Calculated properties

[MS1] orthorhombic ZnSiO3 in Ibam, uniaxial [001] strain of -2%: computed direct gap Eg,dir = 4.095 eV
[LDA (VWN)] tetragonal SbOBr in P4/nmm: computed direct gap Eg,dir = 2.115 eV
[DFT (LDA)] monoclinic Cu3Al2GaSe6 (copper aluminum gallium selenide) in C2: computed direct gap Eg,dir = 0.439 eV
[EV93] Ga6AlP6As in R3m, at 2 GPa: computed direct gap Eg,dir = 1.832 eV
[PBE0] triclinic C8H8N18O8 in P-1: computed direct gap Eg,dir = 3.720 eV
[DFT (r2SCAN)] tetragonal YIn2AlN4 (yttrium indium aluminum nitride) in I4/mmm: computed direct gap Eg,dir = 1.158 eV
[DFT (r2SCAN)] monoclinic CaTiP2O8 in C2/m, (100) in-plane biaxial strain of +1.2%: computed direct gap Eg,dir = 2.772 eV
[hybrid DFT (HSE06)] monoclinic MgPbSn2Se4 (magnesium lead tin selenide) in P2/m, shear strain of +1.8% between the [100] and [010] directions: computed direct gap Eg,dir = 0.169 eV, E_strain = 0.817 meV per atom, τ_shear = 0.589 GPa
[DD-r²SCANH] cubic RbKZnSe (rubidium potassium zinc selenide) in F-43m, fixed RbKZnTe cell: computed direct gap Eg,dir = 2.764 eV
[SOGGA] triclinic C4H5N3O5 in P-1, (001) in-plane biaxial strain of -3.6%: computed direct gap Eg,dir = 2.669 eV
[GW (G₀W₀@r²SCAN)] monoclinic Ti4PtS10 (titanium platinum sulfide) in C2/m: computed direct gap Eg,dir = 1.095 eV
[WC] Ruddlesden-Popper Ba2SnO4 in I4/mmm, at 3 gigapascals: computed direct gap Eg,dir = 3.347 eV
[HSEsol] orthorhombic Rb2Ag2ZrSe4 (rubidium silver zirconium selenide) in C222, at 4 gigapascals: computed direct gap Eg,dir = 2.707 eV, median optical transition energy = 6.019 eV
[hybrid DFT (HSE06)] trigonal InAl5As3P3 in P3m1, uniaxial [11-20] strain of -2.25%: computed direct gap Eg,dir = 1.907 eV, hole conductivity effective mass (directional harmonic mean) = 0.310 mₑ, E_strain = 4.359 meV per atom, stress along the uniaxial loading direction (positive for tension) = -2.774 GPa
[r²SCANh] GaS in R-3m, at 2 GPa: computed direct gap Eg,dir = 2.726 eV; vs experiment: GaS (3-layer polytype, R-3m): band gap = 2.55 eV (film, room-temperature photoluminescence)
[rVV10] C16H14IN3S2 in P1, at 3 GPa: computed direct gap Eg,dir = 2.490 eV